Calculated properties

formula  symmetry  functional  result  expt.
triclinic Mn3(PO4)2  #2  HSE06 hybrid DFT  theoretical minimum direct band gap 4.69 eV  -
double perovskite Ba2MgMoO6  -  GW (G₀W₀@r2SCAN)  theoretical minimum direct band gap 3.86 eV; quasiparticle residue at the top of the valence band 0.74; quasiparticle renormalization factor Z at the CBM 0.78; theoretical SOC-corrected band gap 3.80 eV; theoretical minimum direct band gap with spin-orbit coupling 3.86 eV  band gap = 2.7 eV (powder, diffuse reflectance)
orthorhombic LiMgRhO4  #74  r2SCAN meta-GGA  theoretical minimum direct band gap 0.65 eV  -
double perovskite Sr2YTaO6  -  GW (G₀W₀@r2SCAN)  theoretical minimum direct band gap 6.18 eV; quasiparticle residue at the top of the valence band 0.77; quasiparticle renormalization factor Z at the CBM 0.82; theoretical SOC-corrected band gap 6.10 eV; theoretical minimum direct band gap with spin-orbit coupling 6.13 eV  band gap = 4.7 eV (powder, diffuse reflectance), optical gap = 4.7 eV (at room temperature, from the onset of optical absorption)